ScIrAl (Pnma, orthorhombic) / r2SCAN meta-GGA / mean atomic volume 17.0 Å³/atom
Mo3N2 (R-3m) / DFT (PBEsol) / mean atomic volume 11.0 Å³/atom
Ca2CdBi2 (Cmc2_1, orthorhombic) / r2SCAN+rVV10 / mean atomic volume 30.7 Å³/atom
YAlO3 (Pnma) / HSE06 hybrid DFT / mean atomic volume 10.1 Å³/atom; vs observed: YAlO3 (P63/mmc): volume = 12.34 Å³/atom (diffraction)
VSbO5 (Pnma, orthorhombic) / r2SCAN+U / mean atomic volume 16.0 Å³/atom
Lu3MgCo2 (P4/mmm, tetragonal) / r2SCAN meta-GGA / mean atomic volume 20.5 Å³/atom
luzonite-type In0.75Ga0.25As (P-43m, cubic) / r2SCAN meta-GGA / mean atomic volume 27.0 Å³/atom
Y3Ag4Al4 (Immm, orthorhombic) / r2SCAN meta-GGA / mean atomic volume 20.7 Å³/atom
BiAsSe3 (Pnma, orthorhombic) / rev-vdW-DF2 / mean atomic volume 26.6 Å³/atom
Rb2Pt2Ge (R-3m, rhombohedral) / optB86b-vdW / mean atomic volume 35.3 Å³/atom
Li8Au (I4/mmm, tetragonal) / r2SCAN meta-GGA / mean atomic volume 18.1 Å³/atom
Cs3Ag2F6 (C2/c, monoclinic) / HSE06+D3 / mean atomic volume 20.7 Å³/atom
SrCa3Hf4O12 (Pm, monoclinic) / r2SCAN+rVV10 / mean atomic volume 12.8 Å³/atom
Ca2Au6Ge3 (P-62m, hexagonal) / r2SCAN meta-GGA / mean atomic volume 20.7 Å³/atom
GaAl2P3 (Cc, monoclinic) / r2SCAN meta-GGA / mean atomic volume 20.5 Å³/atom
Dy3Ag3Sb4 (I-43d) / r2SCAN meta-GGA / mean atomic volume 24.3 Å³/atom
OsPS (P2_1/c, monoclinic) / r2SCAN+rVV10 / mean atomic volume 15.1 Å³/atom
Zn3Ru4O12 (Im-3, cubic) / r2SCAN meta-GGA / mean atomic volume 10.8 Å³/atom
KO2 (Immm) / r2SCAN meta-GGA / mean atomic volume 16.8 Å³/atom; vs observed: KO2 (I4/mmm): volume = 18.16 Å³/atom (diffraction)
ordered Hg0.25Zn0.75Te (Pmn2_1, orthorhombic) / r2SCAN+rVV10 / mean atomic volume 29.6 Å³/atom
BiBO3 (P21/c) / r2SCAN+rVV10 / mean atomic volume 12.9 Å³/atom; vs observed: volume = 13.07 Å³/atom (diffraction)
BaSr7Nb16O32 (Cm, monoclinic) / r2SCANh / mean atomic volume 13.4 Å³/atom
Hf2NbC3 (P-3m1) / r2SCAN meta-GGA / mean atomic volume 12.0 Å³/atom
Ta6Ni16Ge7 (Fm-3m, cubic) / r2SCAN meta-GGA / mean atomic volume 12.5 Å³/atom